L12 Pd₃Sc (Pm3̄m, cubic) was studied in RPBE, where its formation energy per atom equals -0.83 eV atom⁻¹. Within LDA, GaInNSb (R3m) is found to have a formation energy per atom of -0.20 eV atom⁻¹. orthorhombic CaCr₂O₄ (calcium chromite) (Imma, orthorhombic) was studied in PBEsol, where its formation energy per atom equals -2.28 eV atom⁻¹. When CaCr2O4 (Pnma) is measured, the formation enthalpy is -1830 kJ/mol (298 K, thermochemical tables). Within PBE, cubic Rh₂CuP₂I₂ (F4̄3m, cubic) is found to have a formation energy per atom of -0.17 eV atom⁻¹. trigonal Sn₄ZrS₈Se₂ (P3m1, trigonal) was studied in PET-MAD-S 1.6+D3(BJ) (machine-learned potential), where its formation energy per atom equals -0.82 eV atom⁻¹. Within PBE, orthorhombic LiGaS₂ (lithium gallium sulfide) (Pmmm, orthorhombic) is found to have a formation energy per atom of -0.62 eV atom⁻¹. Within revPBE, rhombohedral potassium niobium oxide (R3m, rhombohedral) is found to have a formation energy per atom of -2.39 eV atom⁻¹. When KNbO3 (orthorhombic perovskite, Amm2) is measured, the formation enthalpy is -1336 kJ/mol, or -2.769 eV/atom (powder, 298 K, oxide melt solution calorimetry with thermochemical cycle). Within SCAN, tetragonal Pd₄S (tetrapalladium sulfide) (P4̄2₁c, tetragonal) (remark: doubtful: it includes the strain energy of another functional's geometry) is found to have a formation energy per atom of -0.21 eV atom⁻¹. Experimentally, it has a formation enthalpy of -67 kJ/mol, or -0.139 eV/atom (298 K). Within PBEsol, rhombohedral AuCoC₄ (R3̄m, rhombohedral) is found to have a formation energy per atom of 2.09 eV atom⁻¹. cubic Ca₃AsBr₃ (Pm3̄m, cubic) was studied in PET-MAD-S 1.6 (machine-learned potential), where its formation energy per atom equals -2.13 eV atom⁻¹. RuNi3GeSi3 (Pm) was studied in MACE-MPA-0 (machine-learned potential), where its formation energy per atom equals -0.48 eV atom⁻¹. tetragonal HgNaCl₂ (P4/mmm, tetragonal) was studied in LDA, where its formation energy per atom equals -1.29 eV atom⁻¹. orthorhombic Pt₃Rb₂S₄ (Fmmm, orthorhombic) was studied in PBEsol, where its formation energy per atom equals -0.74 eV atom⁻¹. tetragonal AlIn₃ (I4/mmm, tetragonal) was studied in PBEsol, where its formation energy per atom equals 0.10 eV atom⁻¹. Within PBEsol, CdMg4STe4 (Imm2) is found to have a formation energy per atom of -0.80 eV atom⁻¹. Within PBE, monoclinic Ni₂Pt₂SiGe₃ (Pm, monoclinic) is found to have a formation energy per atom of -0.41 eV atom⁻¹. Within PBE, hexagonal GeHfO₄ (P6₃mc, hexagonal) is found to have a formation energy per atom of -2.49 eV atom⁻¹. Within PBE, PrCo2Sn9 (P6/mmm) is found to have a formation energy per atom of 0.06 eV atom⁻¹. Within r2SCAN, BaCdPF (P4/nmm) is found to have a formation energy per atom of -2.05 eV atom⁻¹. LiNaCo2O4 (C2/m) was studied in RPBE, where its formation energy per atom equals -1.29 eV atom⁻¹. tetragonal ZnAl₂S₄ (zinc aluminum sulfide) (I4̄, tetragonal) was studied in r2SCAN+rVV10 (remark: doubtful: it includes the strain energy of another functional's geometry), where its formation energy per atom equals -1.25 eV atom⁻¹. monoclinic Ag₅In₃O₄ (C2/m, monoclinic) was studied in PBEsol, where its formation energy per atom equals -0.24 eV atom⁻¹. monoclinic Cd₅S₄Se (Cm, monoclinic) was studied in vdW-DF-cx (remark: doubtful: it includes the strain energy of another functional's geometry), where its formation energy per atom equals -0.64 eV atom⁻¹. Within PBE+D3(BJ), trigonal Pt₃Se₄Te₂ (P3̄m1, trigonal) (P-3m1 order with 33% unlike pairs) is found to have a formation energy per atom of -0.37 eV atom⁻¹. Within PBEsol, orthorhombic BaTiSe₃ (barium titanium selenide) (Amm2, orthorhombic) is found to have a formation energy per atom of -1.44 eV atom⁻¹. Within PBEsol, tetragonal Rb₅PI₂ (P4/mmm, tetragonal) is found to have a formation energy per atom of -0.76 eV atom⁻¹. Within PBE+D3(BJ), monoclinic SnVS₄ (C2/m, monoclinic) is found to have a formation energy per atom of -0.64 eV atom⁻¹. NiRu (R-3m) was studied in PET-OMat-S (machine-learned potential), where its formation energy per atom equals 0.17 eV atom⁻¹. tetragonal Bi₂OSeCl₂ (P4̄m2, tetragonal) was studied in SevenNet-l3i5 (machine-learned potential), where its formation energy per atom equals -0.60 eV atom⁻¹. trigonal Ga₅BN₄As₂ (P3m1, trigonal) was studied in LDA (remark: doubtful: it includes the strain energy of another functional's geometry), where its formation energy per atom equals -0.35 eV atom⁻¹. Within PET-OMAD-S (machine-learned potential), orthorhombic SnPN₃ (Amm2, orthorhombic) is found to have a formation energy per atom of -0.12 eV atom⁻¹. orthorhombic Fe₃TbBaO₇ (Cmm2, orthorhombic) was studied in PBE+U, where its formation energy per atom equals -2.41 eV atom⁻¹.